1. tetragonal MgLa2N2 [I4/mmm]: HISS+SOC near-Fermi-level density of states (DOS, window half-width ≈ 0.2 eV) 0.263 states/eV per atom
2. tetragonal CrMn2Co [P4/mmm]: DFT (r2SCAN) (remark: doubtful) net spin moment 1.25 μ_B/atom
3. h-yttrium indium oxide: DD-RSH-CAM calculated largest gap near E_F 4.553 eV, calculated energy gap between occupied and unoccupied states 4.553 eV; vs expt.: band gap = 3.8 eV (powder, diffuse reflectance edge)
4. orthorhombic Ga3AlAs4 [Pmm2], neutral Al-on-Ga antisite (Al_Ga) (site 2 of 2), 32-atom simulation cell: HSE06@PBE calculated largest gap near E_F 1.557 eV, calculated energy gap between occupied and unoccupied states 1.557 eV; vs expt.: Ga0.75Al0.25As (alloy, F-43m): band gap = 1.81 eV (film, 300 K, direct, reflectivity)
5. orthorhombic BaAg [Pnma]: DFT-LDA near-Fermi-level density of states (DOS, window half-width ≈ 0.2 eV) 0.706 states/eV per atom
6. Ag5Al3 [C2/m], neutral Ag vacancy (site 3 of 3), 24-atom cell, Ag-rich: hybrid DFT (HSE06) (remark: doubtful: it includes the strain energy of another functional's geometry) defect formation energy 0.65 eV
7. monoclinic Sc3In2Se6 (010) [C2/m], thickness t = 17.3 Å: r2SCAN+SOC near-Fermi-level density of states (DOS, window half-width ≈ 0.2 eV) 0.291 states/eV per atom
8. Pt2Au, (0001) film, about 14 Å thick ({111} on the underlying cubic axes), with Ni for the outermost Pt: hybrid DFT (HSE06) near-Fermi-level density of states (DOS, window half-width ≈ 0.2 eV) 0.396 states/eV per atom, DOS spin polarization near E_F -7.43 %, largest atomic spin magnetic moment 1.011 Bohr magnetons
9. A15 niobium-tin, In atom occupying a Nb lattice site (In_Nb), substituted fraction x = 1/24: hybrid DFT (HSE06) near-Fermi-level density of states (DOS, window half-width ≈ 0.4 eV) 0.681 states/eV per atom
10. tetragonal LaIr4B4 [P4_2/n], Al atom occupying a B lattice site (Al_B), substituted fraction x = 1/16: r2SCAN+SOC (remark: doubtful: it includes the strain energy of another functional's geometry) substitution energy 0.54 eV
11. orthorhombic AuAg12Sn3 [Amm2], neutral Au-on-Ag antisite (Au_Ag) (site 1 of 7), 32 atoms per supercell, pure elements as reference: DFT (PBEsol) defect formation energy -0.13 eV
12. cubic Sc2Ir6B [Fm-3m], Ti atom occupying a Sc lattice site (Ti_Sc), substituted fraction x = 1/8: rev-vdW-DF2 near-Fermi-level density of states (DOS, window half-width ≈ 0.4 eV) 0.433 states/eV per atom